First-principles data

DFT (PBEsol) run on AlC4HfTa2 in #47 finished: Θ_D (elastic) = 607.7 K
DFT (PBEsol) run on Fe2O5Sr3 in #71, under an applied pressure of 4 GPa finished: calculated E_gap = 0.00 eV
MS1 run on 2H-GeSi, (0001) biaxial strain, ε = +1.2% finished: calculated E_gap = 0.86 eV; vs experimental value: Si0.5Ge0.5 (alloy, amorphous): optical gap 1.43 eV (film, hydrogenated a-Si,Ge:H, about 50 at.% Ge, magnetron sputtered, Tauc plot)
r2SCAN meta-GGA run on Cu2GeTe3 in #44, +2% biaxial strain in (010), no Poisson relaxation finished: N(E) within ~0.2 eV of E_F = 0.184 states/eV per atom, strain energy = 8.374 meV/atom, mean biaxial stress (tension positive) = 2.367 GPa
MS-PBEl run on Ga3TiV2 in #65, uniaxial strain ∥ [010]: +2.4% finished: N(E) within ~0.2 eV of E_F = 0.502 states/eV per atom, strain energy = 3.135 meV/atom, axial stress under uniaxial loading (tensile positive) = 2.630 GPa
HSE06 hybrid DFT run on CsI in #194 (remark: without LO-TO splitting) finished: maximum zone-center phonon frequency (no LO-TO splitting) = 67 cm⁻¹; vs experimental value: CsI (Pm-3m): highest zone-centre phonon 63.7 cm⁻¹ (give or take 1.7)
SevenNet-0 (machine-learned potential) run on Ca2IInO6 in #146 (remark: without LO-TO splitting) finished: maximum zone-center phonon frequency (no LO-TO splitting) = 562 cm⁻¹
r2SCAN meta-GGA run on GeSiC2 in P-4m2, +2.4% biaxial strain in the (001) plane finished: lowest optical phonon frequency at Γ (imaginary shown as negative) = 290.1 cm⁻¹, mean κ_lat (T = 300 K) = 194.5 W m⁻¹ K⁻¹, κ_L perpendicular to c at 300 K = 213.4 W m⁻¹ K⁻¹, c-axis κ_lat at 300 K = 156.7 W m⁻¹ K⁻¹, isotopically pure lattice thermal conductivity κ_pure at 300 K, averaged over x, y and z = 276.4 W m⁻¹ K⁻¹
r2SCAN meta-GGA run on Al2AsB3P4 in #160 finished: calculated E_gap = 0.76 eV
HSE06 hybrid DFT run on FNbO3Rb2 in #107 finished: calculated min. direct gap = 3.881 eV
r2SCAN meta-GGA run on Lu2NbO8Ta in #82 finished: CBM effective mass = 2.91 mₑ
r2SCAN+rVV10 run on SrCu2F6 in P-31m finished: ΔH_f = -2.57 eV atom⁻¹
r2SCAN meta-GGA run on CSbTi6 in #148 finished: a = 8.005 Å, lattice constant c = 7.021 Å, calculated density = 5.382 g cm⁻³, mean NN distance = 2.186 Å
r2SCAN+rVV10 run on Hf3Pt2SSe9 in #156, uniaxial strain ∥ [1-100]: -1% finished: a = 3.693 Å, lattice constant c = 29.66 Å, calculated density = 7.860 g cm⁻³, mean NN distance = 2.580 Å, shortest bond length from Hf to its first coordination sphere = 2.542 Å, distance from hafnium to the furthest atom in its first coordination sphere = 2.675 Å
vdW-DF3-opt2 run on AgAuLa2O6 in #6 finished: volume per atom = 15.1 Å³/atom
HSE06 hybrid DFT run on MgZn3O4 in I-42m finished: calculated E_gap = 3.05 eV; vs experimental value: Mg0.25Zn0.75O (alloy, wurtzite, P63mc): band gap 3.8 eV (film, 300 K, optical absorption)
DFT (PBEsol) run on AlFe2Pt2 in #12 finished: volume per atom = 13.4 Å³/atom
r2SCAN meta-GGA run on Cl4K2Pd in #123 finished: volume per atom = 29.1 Å³/atom; vs experimental value: volume 28.77 Å³/atom (diffraction)
PET-OMAD-S (machine-learned potential) run on BeS4Zn3 in #115 (remark: without LO-TO splitting) finished: maximum zone-center phonon frequency (no LO-TO splitting) = 563 cm⁻¹
TPSS run on Al2BGaP4 in #156 finished: volume per atom = 18.5 Å³/atom
PET-OMat-S (machine-learned potential) run on IrLa in #166 finished: volume per atom = 31.5 Å³/atom
DFT-LDA run on Hg2SiTe4 in I-42m finished: ΔH_f = -0.09 eV atom⁻¹
r2SCAN+D3(BJ) run on HfS4V in #10 finished: lowest optical phonon frequency at Γ (imaginary shown as negative) = 74.54 cm⁻¹
DFT (PBEsol) run on Ge3Mo2 in #139 finished: elastic stiffness constant C33 = 336.8 GPa, elastic stiffness constant C44 = 38.28 GPa, ħω_p (directional average) = 4.695 eV, ab-plane unscreened plasma frequency = 4.617 eV, ω_p ∥ c = 4.848 eV, directionally averaged resistivity–mean free path product = 11.39 10⁻¹⁶ Ω m²
PBEsol+DMFT run on Cu2Ni3Y in #191 finished: largest long-lived d-shell local moment in the paramagnetic state = 0.112 μB, max. d-shell μ_inst = 1.000 μB, effective mass enhancement = 1.477
r2SCAN meta-GGA run on Ga7NSb6 in #119, using the Ga7NAs6 cell parameters finished: lowest optical phonon frequency at Γ (imaginary shown as negative) = -36.78 cm⁻¹
r2SCAN+rVV10 run on Ge2S2SeSn2Te in #6 finished: ΔH_f = -0.34 eV atom⁻¹
HSE06+D3(BJ) run on GeI6Sr2 in #166 finished: volume per atom = 39.6 Å³/atom
HSE06 hybrid DFT run on Sr3Ca3Ag4Zn2 in C2/m finished: N(E) within ~0.4 eV of E_F = 0.657 states/eV per atom, highest phonon frequency at q = 0 for the cell used in the calculation = 152.5 cm⁻¹
rVV10 run on Cl2Sn in #12, (100) biaxial strain, ε = -1.2% (remark: without LO-TO splitting) finished: maximum zone-center phonon frequency (no LO-TO splitting) = 226 cm⁻¹
r2SCAN+D3(BJ)-ATM run on AlO4P in #13 (remark: doubtful: it includes the strain energy of another functional's geometry) finished: ΔH_f = -2.60 eV atom⁻¹; vs experimental value: AlO4P (phase not stated): formation enthalpy -1733.8 kJ/mol, or -2.9949 eV/atom (single crystal, 298 K)
r2SCAN+rVV10 run on SnZr3STe7 in P3m1 finished: volume per atom = 30.5 Å³/atom